Simulation summary

mercury zinc sulfide (HgZn2S3) (space group Imm2) / evGW0 from r²SCAN / Eg^dir (evGW₀): 2.36 eV
vacancy-ordered double perovskite cesium hexabromotitanate / evGW0 from PBE / Eg^dir (evGW₀): 4.51 eV
sodium lithium zinc sulfide (NaLiZnS2) (space group P3m1) / evGW0 from r²SCAN / Eg^dir (evGW₀): 4.08 eV; vs experiment: NaLiZnS2 (alloy, P-3m1): band gap 3.41 eV (UV-Vis transmission)
trigonal yttrium oxide sulfide / evGW0 from PBE / Eg^dir (evGW₀): 4.95 eV